{"compound": "Ni15CoSi8O32", "space_group": "C2/m, no. 12", "method": "r2SCAN+U", "E_form [eV atom⁻¹]": -2.05}
{"compound": "hardystonite (Ca2ZnSi2O7)", "system": "compare: mixture", "method": "LDA", "V0 (LDA) [A^3/atom]": 12.12, "LDA-calculated formation enthalpy ΔHf at 0 K [eV atom⁻¹]": -3.075, "experiment": "volume 12.80 Å³/atom (diffraction)"}
{"compound": "Ac-Ir compound Ac2Ir", "space_group": "Pnma, no. 62", "system": "neutral vacant Ir site, Ir-rich", "method": "r²SCAN", "formation energy [eV]": 2.14}
{"compound": "CuCd2AlTe4 (copper cadmium aluminum telluride)", "space_group": "Pmn2_1, no. 31", "method": "HSE06+D3", "total magnetic moment per atom [Bohr magnetons per atom]": 0.00}
{"compound": "Fe-Pt compound FePt4", "space_group": "I4/m, no. 87", "method": "r²SCAN", "modulus of rigidity (G) [GPa]": 76, "elastic modulus (E) [GPa]": 207}
{"compound": "Hf8Sn(CN2)3N10", "space_group": "P-3m1, no. 164", "method": "r2SCANh", "E_form [eV atom⁻¹]": -1.12}
{"compound": "MgGa2GeN4", "space_group": "Pmn21", "system": "Mg on Ga's site", "method": "the study of a defect (r2SCAN, against HSE06's band edges, with one trapped carrier's self-interaction removed)", "E_f(defect) at EF = (EV + EC)/2 for the most favorable chemical potentials [eV]": 0.78}
{"compound": "Zr-Ni-Rh compound ZrNi2Rh", "space_group": "P4/mmm, no. 123", "system": "(111) slab", "method": "RPBE", "remark": "on (111), with the saddle 0.13 eV below the gas", "Ea(H2O(g) dissociative adsorption, RPBE) [eV]": 0.00}
{"compound": "Tl2CdGeTe4", "space_group": "I-42m, no. 121", "method": "r²SCAN", "total magnetic moment per atom [Bohr magnetons per atom]": 0.00}
{"compound": "ordered Hg0.25Cd0.75Se", "space_group": "P-43m, no. 215", "method": "r2SCAN+rVV10", "crystal density [g/cc]": 6.20, "energy above the lowest-energy combination of other phases [meV per atom]": 9, "cohesive energy (E_coh) [eV atom⁻¹]": 2.53}
{"compound": "BiCdO3", "space_group": "R3", "method": "r2SCAN+rVV10", "compression modulus [GPa]": 121}
{"compound": "PtGe2 (platinum germanide)", "space_group": "Pnnm, no. 58", "system": "(010) slab", "method": "r²SCAN", "γ_surf [J/m2]": 1.18}
{"compound": "orthorhombic Mo2C", "method": "r²SCAN", "modulus of rigidity (G) [GPa]": 156, "elastic modulus (E) [GPa]": 400, "experiment": "shear modulus 139 GPa (ultrasonic pulse-echo), Young's modulus 351 GPa (ultrasonic pulse-echo)"}
{"compound": "SrZn2As2 (strontium zinc arsenide)", "space_group": "P-3m1, no. 164", "system": "(10-12) slab", "method": "r²SCAN", "γ_surf [J/m2]": 0.62}
{"compound": "Sn4SeS3", "space_group": "Pm", "method": "HSE06", "calculated E_gap [eV]": 1.02, "experiment": "SnS0.75Se0.25 (alloy, orthorhombic, Pnma): smallest direct gap 1.2 eV (film, UV-Vis transmission)"}
{"compound": "Ba8CaZn7As8F8", "space_group": "I-4m2", "method": "GGA-PBEsol", "crystal density [g/cc]": 5.71, "energy above the lowest-energy combination of other phases [meV per atom]": 22}
{"compound": "perovskite SrBiO3", "system": "(11-3) slab, on: cation", "method": "r²SCAN", "remark": "with the H2O split", "adsorption energy for H2O bound to a cationic metal or metalloid centre [eV]": -1.80}
{"compound": "Cs2PtAs2 (cesium platinum arsenide)", "space_group": "Cmcm, no. 63", "method": "r²SCAN", "compression modulus [GPa]": 19}
{"compound": "Pt-Cd-In compound Pt4Cd3In", "space_group": "I4/mmm, no. 139", "system": "(114) slab", "method": "RPBE", "remark": "on (114), next to In and Pt", "Ea(N2(g) dissociative adsorption, RPBE) [eV]": 4.61, "DFT-RPBE transition state energy for dissociative chemisorption of N2 [eV]": 4.61}
{"compound": "Cu12Ga3Ge (copper gallium germanide)", "space_group": "P4/mmm, no. 123", "method": "r²SCAN", "E_form [eV atom⁻¹]": -0.06}
{"compound": "Sc-Pd-In compound Sc4Pd3In", "space_group": "Im-3m, no. 229", "system": "(111) slab", "method": "r²SCAN", "γ_surf [J/m2]": 1.30}
{"compound": "Ta3Si2N", "space_group": "P4_132, no. 213", "method": "r²SCAN", "E_form [eV atom⁻¹]": -0.54}
{"compound": "CaTm2Ge4O12", "space_group": "Cmme", "method": "HSE06", "remark": "4f levels left out", "calculated minimum direct energy gap [eV]": 5.20, "calculated band gap including spin-orbit coupling [eV]": 5.20}
{"compound": "monoclinic Tm2(CN2)3", "method": "r2SCAN+rVV10", "compression modulus [GPa]": 123}